Simulation summary

- LiErMgWN₄ (Pc, monoclinic): r2SCAN meta-GGA hydrostatic piezoelectric strain constant 27.3 pC/N, largest shear component of the piezoelectric tensor dij 122.6 pC/N, maximum thickness-shear mode (TSM) coupling k² 57.1 %
- YSc₂Ti₃B₁₂ (yttrium scandium titanium boride) (P6mm, hexagonal): r2SCAN meta-GGA r2SCAN resistivity of a square wire of width 8 nm at 300 K, including any spin-orbit correction 20.3 micro-ohm cm, electron transport relaxation time τtr at 300 K (Drude model, r2SCAN, incl. any SOC correction) 21.4 fs, electron-phonon resistivity at 77 K in the Ziman approximation 0.39 micro-ohm cm, r2SCAN plasma energy including any spin-orbit correction 4.38 eV, r2SCAN phonon-limited temperature coefficient of resistivity α at 300 K with any correction for spin-orbit coupling 0.541 % per K, ρ_max/ρ_min over directions (r2SCAN, SOC-corrected where applicable) 1.87
- MnTiTe₂ (manganese titanium telluride) (P6̄m2, hexagonal): r2SCAN meta-GGA ρ 6.30 g/cm3, formation energy with respect to competing phases 219 meV/atom, cohesion energy 3.61 eV/atom, density of states at the Fermi level 0.26 per eV per atom
- Hg₃TaW₂S₆ (mercury tantalum tungsten sulfide) (Pmc2₁, orthorhombic): r2SCAN+rVV10 net magnetic moment μ 0.00 μB/atom
- Dy-Mg-Pd-Ag compound DyMgPdAg (F4̄3m, cubic): r2SCAN meta-GGA electrical resistivity at 300 K 20.9 micro-ohm cm
- BeAl₂SiN₄(102) slab (I4̄, tetragonal): r2SCAN+rVV10 E_surf 2.81 J m⁻²
- Y5Ni4AuSnSb4 (I-4), temperature: 300: r2SCAN meta-GGA c-axis phonon thermal conductivity κph at T = 300 K (Boltzmann transport equation, r²SCAN meta-GGA) 3.48 W/m·K
- Ba₃TeO₆ (P2₁/c, monoclinic): an optimally tuned hybrid (PBE-based, with a spin-orbit correction) min. direct gap minus Eg (optimally tuned hybrid DFT) 0.00 eV
- Sc₈N₇ (scandium nitride) (Fm3̄m, cubic), wavelength: 555, thickness: 200: DFT (PBEsol) minimum plasma energy over polarizations 2.92 eV, ratio of the second-largest to the largest principal plasma energy 1, reflectivity R(λ = 555 nm) 31 %, plasmonic FOM (−Re ε/Im ε) at 555 nm 0.00, L* colour parameter 62, colour coordinate a* -1
- Pb4Sn2Ta2O13 (Imm2), (011) surface: r2SCAN meta-GGA E_surf 1.07 J m⁻²
- NiAs-type IrSn (P63/mmc): Meep, on r2SCAN dense-line contrast of the mask 92.8 %, mask ΔBF between two pitches 8.6 nm
- AlSn₂Ge₂TaO₁₂ (Cmm2, orthorhombic): r2SCAN meta-GGA rigidity modulus 121 GPa, modulus of elasticity in tension 310 GPa
- TlCuHfSe₃ (thallium copper hafnium selenide) (Cmcm, orthorhombic): HSE06 hybrid DFT calculated energy band gap 1.25 eV
- RhTa13O34 (P-1): r2SCAN+rVV10 cell volume per atom 11.7 Å³ per atom
- KGaAl₂SnP₄ (P3m1, trigonal): HSE06 hybrid DFT calculated energy band gap 1.48 eV
- Sr₈BiSb₃Se₂ (C2, monoclinic), carriers: both: HSE06 hybrid DFT HSE06 minimum direct CB1–CB2 splitting near the CBM 0.33 eV, smallest HSE06 direct gap between the first and second conduction bands near the band edge (up to 5 eV) 0.33 eV, hole mass mh along the lowest-mass direction with the HSE06 hybrid functional 0.30 mₑ, mh* in the heaviest direction (HSE06) 0.74 mₑ, density of states effective mass of holes calculated with the HSE06 hybrid functional 0.36 mₑ, assured hole DOS mass mdh calculated with the HSE06 hybrid functional 0.36 mₑ
- Hg₃Mo₈Se₁₆ (mercury molybdenum selenide) (P3̄m1, trigonal): r2SCAN+rVV10 net magnetic moment μ 0.00 μB/atom
- BaCdGaF7 (C2/c): HSE06 hybrid DFT calculated energy band gap 6.80 eV
- Li-Bi compound LiBi₂ (Pnnm, orthorhombic): r2SCAN meta-GGA ρ 8.27 g/cm3, formation energy with respect to competing phases 165 meV/atom, cohesion energy 2.16 eV/atom, density of states at the Fermi level 0.41 per eV per atom
- YBi₂O₄Cl (P4/mmm, tetragonal): r2SCAN+rVV10 cell volume per atom 16.4 Å³ per atom; vs experiment: volume = 16.46 Å³/atom (diffraction)
- Cu4TiSe4 (P-43m), temperature: 300, bands: hse06, carriers: electrons, doping: 19: AMSET without the carriers' screening of phonons (r2SCAN's bands fitted to HSE06's, with spin-orbit coupling) AMSET thermopower at n = 10¹⁹ cm⁻³ and T = 300 K -591 uV/K, (S²σ)_max (n-type, T = 300 K, AMSET) 46.6 μW/(cm K²), n-type PF_max at 300 K (AMSET, best axis) 46.6 μW/(cm K²), ratio of the maximum n-type power factor along the best axis to the worst-axis power factor at the same carrier concentration (AMSET, 300 K) 1.0, zT_max (n-type, 300 K, assumed κ_lat) 0.94
- half-Heusler HfCoSb: r2SCAN meta-GGA ρ 10.89 g/cm3, formation energy with respect to competing phases -258 meV/atom, cohesion energy 5.24 eV/atom
- CaEuCdSb₂ (calcium europium cadmium antimonide) (Cmc2₁, orthorhombic): HSE06 hybrid DFT calculated energy band gap 0.52 eV
- AlMo(BO₃)₂ (R3̄, rhombohedral), temperature: 300: r2SCAN meta-GGA (remark: without scattering by spins) lattice contribution to the thermal conductivity at 300 K, maximized over direction (Boltzmann equation, r2SCAN functional) 34.17 W/m·K, average lattice thermal conductivity κL at 300 K without isotope scattering (Boltzmann transport equation, r2SCAN) 33.24 W/m·K, κ_lat along the a axis at 300 K from the phonon Boltzmann equation in r2SCAN 34.17 W/m·K, κph(300 K) parallel to b from the Peierls–Boltzmann equation at the r²SCAN level 34.17 W/m·K, c-axis phonon thermal conductivity κph at T = 300 K (Boltzmann transport equation, r²SCAN meta-GGA) 25.86 W/m·K